Computed values

Compound & Symmetry & Case & measured & Method & Remark & Net moment [μB/atom] \\
\hline
CmO₂ & Fm3̄m, #225 & -1% isotropic strain within the (111) plane & - & DFT (r2SCAN) & - & 2.00 \\
VPd₃ & Fmmm, #69 & - & - & DFT (PBEsol) & - & 0.00 \\
SmB₅C & P4mm, #99 & - & - & hybrid DFT (HSE06) & - & 0.85 \\
brownmillerite Sr₂Fe₂O₅ & Pbcm, #57 & ε_[010] = +0.8%, uniaxial & - & DFT (PBEsol) & - & 0.90 \\
CuAu-I-type MnRh & - & at the lattice parameters of VRh & - & PBEsol+SOC & - & 1.44 \\
V₃Se₄ & P1̄, #2 & ε_[100] = +2.25%, uniaxial & - & hybrid DFT (HSE06) & doubtful & 0.00 \\
Ti₂Co & I4/mmm, #139 & ε_[110] = -1.2%, uniaxial & - & LDA (VWN) & - & 0.00 \\
Ti₄MoCu₃ & P4/mmm, #123 & ε_[100] = -2.4%, uniaxial & - & SCAN+rVV10 & - & 0.28 \\
Ti2FeIr2CuGa2 & P-4m2 & P-4m2 order with 67% unlike pairs & - & DFT (PBEsol) & - & 0.12 \\
FeSnPb & Ima2, #46 & AFM, alternating (100) planes & - & BLYP & - & 0.00 \\
Cs₂InCrI₆ & Fm3̄m, #225 & - & - & r²SCAN+rVV10 & not the ground state & 0.30 \\
Mn₂Pd₃Au₃ & Pmmm, #47 & - & - & DFT (PBEsol) & - & 1.15 \\
Ti₂Nb₃CrN₆ & P3m1, #156 & at the lattice parameters of Hf₂Nb₃CrN₆ & - & DFT (PBEsol) & - & 0.20 \\
NbVPt₆ & P4/mmm, #123 & - & - & DFT (r2SCAN) & - & 0.27 \\
Fe₃Ni & Immm, #71 & - & - & SOGGA & - & 2.07 \\
double perovskite Ba₂FeMoO₆ & Fm3̄m, #225 & -0.8% isotropic strain within the (110) plane & unstrained Ba2FeMoO6 (Fm-3m): saturation moment per atom 0.36 μB (powder, SQUID magnetometry) & DFT (r2SCAN) & - & 0.40 \\